DFT results

compound, symmetry, system, lab value, functional, remark, result
Al2Ga3In3P8, P3m1, -, -, PET-OMat-S (machine-learned potential), -, volume 23 Å³/atom
GeSSe, -, sheet, -, PBE, doubtful: the smearing may have much effect on the result, mean in-plane Young's modulus of the sheet 54.57 N/m
ScAl3O6, P-3m1, "-3% biaxial strain in the (0001) plane, other dimensions held", -, PBEsol, -, lowest optical phonon at the zone centre (negative if imaginary) 142.2 cm⁻¹; mean electronic relative permittivity 3.650; long-wavelength refractive index (mean over directions) 1.910; birefringence (extraordinary less ordinary index) -0.076
β-zirconium monosilicide, -, -, -, PBEsol, -, bulk modulus 152 GPa
ordered Ge2.5Si0.5N4, I-4, under biaxial strain of +1.5% in the (001) plane, -, PBE, doubtful, energy relative to the unstrained cell 4.284 meV/atom
3C-SiC, F-43m, -1.5% biaxial strain in the (110) plane, -, GFN1-xTB (tight binding), -, "energy relative to the unstrained cell 7.502 meV/atom; mean in-plane stress, positive in tension -7.247 GPa"
Ag2CdTl, Pmm2, -, -, PET-MAD-S 1.6 (machine-learned potential), -, formation energy 0.1 eV/atom
Ba3Hf2O9Zr, P4/mmm, -, -, SevenNet-l3i5 (machine-learned potential), -, volume 15 Å³/atom
cubic CsCdCl3, Pm-3m, -, CsCdCl3 (P63/mmc): optical gap 4.75 eV (optical absorption), HSE06@PBE, -, computed smallest direct gap 3.735 eV
MgO2Sn, P4/nmm, -, -, rev-vdW-DF2, -, density 4.173 g/cm³; mean distance to the nearest neighbour 2.125 Å; lattice constant a 3.941 Å; lattice constant c 8.968 Å; mean distance from the Mg site to its 4 nearest neighbours 1.976 Å
MgZnO2, Ima2, -, -, rigid-ion Morse (force field), -, volume 12 Å³/atom
ordered In0.6Al0.4Sb, C2, fixed Ga3Al2Sb5 cell, -, PBE, -, mean electron effective mass 0.06 m_e
Co3Ta, P63/mmc, external pressure of 5 GPa, -, PBEsol, -, computed band gap 0.0 eV
KMgH3, Pm-3m, "+1.5% biaxial strain in the (001) plane, other dimensions held", -, PBEsol, -, lowest optical phonon at the zone centre (negative if imaginary) 180.6 cm⁻¹
MgNiZn, Imma, uniaxial [100] strain of -2.25%, -, PBEsol, -, "density of states within about 0.2 eV of the Fermi level 0.427 states/eV per atom; energy relative to the unstrained cell 3.547 meV/atom; uniaxial stress, positive in tension -3.589 GPa"
Ga2GeS4, I-4m2, -, -, LDA, -, volume 18 Å³/atom
tungsten disulphide, P21/c, -, -, GFN1-xTB (tight binding), -, density of states within about 0.4 eV of the Fermi level 0.234 states/eV per atom; energy relative to the P42/mnm structure -114.0 meV/atom
C2Se2Zn, Pc, under biaxial strain of +1.2% in the (010) plane, -, PBEsol, -, computed band gap 0.0 eV
Cd2MgSeTe2, P3m1, uniaxial [1-100] strain of -1.6%, -, BLYP, -, "energy relative to the unstrained cell 1.156 meV/atom; uniaxial stress, positive in tension -0.630 GPa"
Cd2MgS3, P3m1, -, -, GLLB-SC, -, hole mass (harmonic mean over directions) 0.525 m_e
Ru5CuAl6, Cmmm, -3.6% uniaxial strain along [001], -, PBE, -, density of states within about 0.4 eV of the Fermi level 0.491 states/eV per atom
D019 Ti3Ga, P63/mmc, -1.5% biaxial strain in the (0001) plane, -, r²SCAN, -, lowest optical phonon at the zone centre (negative if imaginary) 147.1 cm⁻¹
SnGe5, Imm2, +2.4% biaxial strain in the (100) plane, -, rev-vdW-DF2, -, volume 27 Å³/atom
CNbV, P3m1, under biaxial strain of +3% in the (11-20) plane, -, PBEsol, -, "density of states within about 0.2 eV of the Fermi level 0.552 states/eV per atom; energy relative to the unstrained cell 29.55 meV/atom; mean in-plane stress, positive in tension 12.49 GPa"